Calculated properties

## Bi1 Li3 [Fm-3m, no. 225], keeping the Li3Zn lattice
DFT (PBE) results
calculated Eg (direct): 1.752 eV

## MgAlPO5 [P21/c], +2.25% shear strain between [010] and [001]
rev-vdW-DF2 results
calculated Eg (direct): 5.020 eV

## Al3 Ga2 In1 P6 [Pm, no. 6], (010) in-plane biaxial strain of +1.5%
PBEsol+D3 results
calculated Eg (direct): 1.291 eV

## Ba3ZrSn2O9 [P4/mmm], +1% uniaxial strain along [001]
DFT (PBEsol) results
calculated Eg (direct): 1.678 eV

## Ba2 O6 Pb1 Sn1 [P4/mmm, no. 123], at a pressure of 2.5 GPa
HSEsol results
remark: doubtful: the step to a band edge, which was taken from another method's bands, may not hold here
calculated Eg (direct): 1.324 eV

## 1T-SnSe2 [P-3m1], -0.75% uniaxial strain along [0001]
hybrid DFT (HSE06) results
calculated Eg (direct): 1.317 eV
experiment: unstrained SnSe2 (P-3m1): smallest direct gap = 1.62 eV (optical measurement)

## NaLaZr2O6 [Fm-3m]
DFT (LDA) results
calculated Eg (direct): 2.752 eV

## Mo2 S3 Te1 [P3m1, no. 156], uniaxial [0001] strain of +0.75%
DFT (LDA) results
calculated Eg (direct): 1.034 eV

## N-phase NaNbO3
DFT (r2SCAN) results
calculated Eg (direct): 3.316 eV
experiment: NaNbO3 (Pbcm): smallest direct gap = 4.45 eV (295 K, spectroscopic ellipsometry)

## Al3P2As [P3m1]
HSEsol results
calculated Eg (direct): 3.201 eV

## Mg1 O8 Zn7 [Pm, no. 6], uniaxial [010] strain of +1.6%
r2SCAN+D3(BJ) results
calculated Eg (direct): 1.396 eV

## 3R-MoTe2 [R3m]
rev-vdW-DF2 results
calculated Eg (direct): 1.103 eV
experiment: MoTe2 (P63/mmc): smallest direct gap = 1.06 eV (spectroscopic ellipsometry)

## m-ZrO2, at a pressure of 4 GPa
WC results
calculated Eg (direct): 3.791 eV
experiment: ZrO2 (monoclinic, P21/c) at ambient pressure: smallest direct gap = 5.3 eV (electron energy loss spectroscopy)

## Bi1 O3 Sc1 [R3c, no. 161]
DFT (PBE) results
calculated Eg (direct): 3.142 eV

## Ag1 Al1 Cd2 S4 [Pmn21, no. 31], (001) in-plane biaxial strain of +2%
DFT (PBEsol) results
calculated Eg (direct): 1.410 eV

## InGaAlN3 [P3m1]
rSCAN results
calculated Eg (direct): 1.114 eV